Simulation summary

formula	space group	case	observed	theory	calculated lowest direct bandgap [eV]
InAlP2	No. 156	-	Al0.5In0.5P (alloy, F-43m): smallest direct gap = 2.69 eV (film, 5 K)	PBE+D3	1.492
W2MoO9	Cmmm	at 10 GPa	-	DFT (PBE)	1.094
SrPbSnTiO6	No. 82	(100) biaxial strain, ε = -0.75%	-	hybrid DFT (HSE06)	4.525
YGaAlN3	No. 44	-	-	GW (G₀W₀@PBE)	2.151
CdHgCl4	P-4m2	-	-	HSE06@PBE	3.195
HfZr3Se8	I-42m	-	-	DFT (PBEsol)	0.646
GaAl4As5	Imm2	-	-	HSE06@PBE	2.111
MgLu2O4	No. 139	at a pressure of 1.5 GPa	-	HSE06@PBE	5.451